Task: estimate the hybrid DFT (HSE06) result for cubic ReO3 (Pm-3m) (at 3 GPa).
Answer: density of states within about 0.2 eV of the Fermi level 0.178 states/eV per atom and mean Fermi velocity 10.63 10⁵ m/s

Q: What does r2SCAN+D3(BJ) give for BaSnSeO6 (P312, no. 149)?
A: The lowest optical phonon at the zone centre (negative if imaginary) is 98.03 cm⁻¹, the mean electronic relative permittivity is 3.356, the long-wavelength refractive index (mean over directions) is 1.832 and the birefringence (extraordinary less ordinary index) is -0.129.

Q: What does AM05 give for PdInAu2Sn2 (R3m)?
A: The density of states within about 0.2 eV of the Fermi level is 0.395 states/eV per atom.

Q: What does DFT-PBEsol give for Cs2SrZn2Se4 (C2/m)?
A: The static permittivity is 10.3.

Q: What does DFT-PBEsol give for Zr5TaIr2 (P-4m2, no. 115) (remark: without LO-TO splitting)?
A: The top optical phonon is 265 cm-1.

Q: What does HISS give for AgSeO3 (P21/m)?
A: The lowest optical phonon at the zone centre (negative if imaginary) is -48.74 cm⁻¹.

Q: What does hybrid DFT (HSE06) give for Li3ErBi2 (P-3m1, no. 164)?
A: The density of states within about 0.2 eV of the Fermi level is 0.020 states/eV per atom, the spin polarisation near the Fermi level is 74.37 % and the largest spin moment on one atom is 3.020 μB.

Q: What does PET-OMat-S (machine-learned potential) give for La3RhAl3Sn2 (P-62m, no. 189)?
A: The shear modulus (Hill average) is 35.49 GPa, the Young's modulus (Hill average) is 90.40 GPa, the elastic constant C11 is 91.38 GPa, the elastic constant C12 is 45.35 GPa, the elastic constant C13 is 52.75 GPa and the elastic constant C33 is 123.1 GPa.

Q: What does PET-OMat-S (machine-learned potential) give for ZnPd2Al4 (Cmmm, no. 65)?
A: The lowest optical phonon at the zone centre (negative if imaginary) is 94.77 cm⁻¹.

Task: estimate the WC result for LiSc2BiO6 (R3) (remark: doubtful).
Answer: hole mass (harmonic mean over directions) 2.647 m_e

Q: What does Stillinger-Weber (force field) give for Zn6SeTe5 (R3)?
A: The volume is 27.3 Å³/atom.

Q: What does PET-MAD-S 1.6 (machine-learned potential) give for BaRaPb2F8 (P4/mmm, no. 123)?
A: The shear modulus (Hill average) is 23.31 GPa, the Young's modulus (Hill average) is 62.49 GPa, the highest zone-centre vibration of the computed cell is 315.1 cm⁻¹, the energy of mixing from BaRa3F8 and BaPb3F8 in the Pm-3m structure is -8.574 meV/atom, the Poisson's ratio (Hill average) is 0.341 and the longitudinal speed of sound in a polycrystal is 3.778 km/s.

Task: estimate the DFT (r2SCAN) result for B2PAs (I-42d, no. 122).
Answer: energy of formation -0.30 eV/atom

Q: What does optPBE-vdW give for TiTe2 (P63mc, no. 186)?
A: The lowest optical phonon at the zone centre (negative if imaginary) is 17.92 cm⁻¹.

Q: What does rMS-RPBEl give for Ti5MoCo4 (P4/mmm, no. 123) (+1.5% biaxial strain parallel to (110), zero out-of-plane strain)?
A: The density of states within about 0.2 eV of the Fermi level is 1.044 states/eV per atom.

As measured, NaInS2 (R-3m) has a volume of 20.76 Å³/atom (diffraction).
Q: What does DFT (r2SCAN) give for NaInS2 (R3m, no. 160)?
A: The volume is 21.3 Å³/atom.

Q: What does DFT (r2SCAN) give for LiAg2BiCl6 (R3)?
A: The static permittivity is 16.3.

Q: What does DFT (r2SCAN) give for MgZn4Se3Te2 (Cm, no. 8) (+2% (001) biaxial strain)?
A: The lowest optical phonon at the zone centre (negative if imaginary) is 52.26 cm⁻¹, the mean electronic relative permittivity is 6.506 and the long-wavelength refractive index (mean over directions) is 2.551.

Experiment gives unstrained Bi4O7 (P-1) a band gap of 1.82 eV (powder, UV-vis diffuse reflectance).
Q: What does r2SCAN+D4 give for Bi4O7 (P-1, no. 2) (+3% (100) biaxial strain)?
A: The computed smallest direct gap is 1.758 eV.

Task: estimate the hybrid DFT (HSE06) result for RuRh (Pmma, no. 51).
Answer: density of states within about 0.2 eV of the Fermi level 0.852 states/eV per atom and mean Fermi velocity 5.043 10⁵ m/s

Task: estimate the DFT (LDA) result for CsNaHgF6 (P3m1, no. 156) (remark: doubtful: the average over energy may be far from the value at the Fermi level itself, and can even change the other way).
Answer: density of states within about 0.2 eV of the Fermi level 0.890 states/eV per atom

Q: What does hybrid DFT (HSE06) give for La2RuCuZn4 (Amm2, no. 38)?
A: The volume is 19.7 Å³/atom.

Q: What does DD-RSH-CAM give for NaAlGeO4 (I-4, no. 82) (lattice fixed to that of NaGaGeO4)?
A: The computed band gap is 8.82 eV.

Task: estimate the HSEsol result for TiZrSb (I4/mmm, no. 139).
Answer: volume 20.2 Å³/atom

Experiment gives SeOF2 (Pca21) a volume of 16.44 Å³/atom (diffraction).
Q: What does vdW-DF3-opt2 give for SeOF2 (P21/m, no. 11)?
A: The volume is 16.0 Å³/atom.

Q: What does DFT (r2SCAN) give for Sn4Zn2S3Se3 (P3m1, no. 156) (lattice fixed to that of Hg4Zn2S3Se3)?
A: The mean distance to the nearest neighbour is 2.504 Å and the mean distance from the Sn site to its 4 nearest neighbours is 2.671 Å.

Q: What does DFT (r2SCAN) give for Ag2MgSiTe4 (I-42m, no. 121)?
A: The hole mass (harmonic mean over directions) is 0.286 m_e.

Q: What does DFT (r2SCAN) give for BeCdGe2Bi4 (I-4, no. 82) (lattice fixed to that of BeCdSn2Bi4)?
A: The mean distance to the nearest neighbour is 2.740 Å and the mean distance from the Ge site to its 4 nearest neighbours is 2.846 Å.

In experiments on unstrained CaMoO4 (powellite, I41/a), the size of the birefringence is 0.011 (at 589 nm). In experiments on unstrained CaMoO4 (powellite, tetragonal, I41/a), the refractive index is 1.974 (at 589 nm).
Q: What does DFT (r2SCAN) give for scheelite-type CaMoO4 (I41/a) (+2% uniaxial strain along [001])?
A: The lowest optical phonon at the zone centre (negative if imaginary) is 107.9 cm⁻¹, the mean electronic relative permittivity is 3.709, the long-wavelength refractive index (mean over directions) is 1.926 and the birefringence (extraordinary less ordinary index) is 0.004.

Task: estimate the PET-OMat-S (machine-learned potential) result for CuZn2AlTe4 (I-42m, no. 121) (remark: without LO-TO splitting).
Answer: top optical phonon 294 cm-1

Task: estimate the DFT (r2SCAN) result for chalcopyrite CuInS2 (+3% (001) biaxial strain).
Answer: energy relative to the unstrained cell 8.145 meV/atom and mean in-plane stress, positive in tension 2.015 GPa

Task: estimate the DFT-PBEsol result for Sc2ZnSnO6 (R3, no. 146) (+2% strain along the [0001] axis, no transverse cell relaxation).
Answer: energy relative to the unstrained cell 3.217 meV/atom and uniaxial stress, positive in tension 4.413 GPa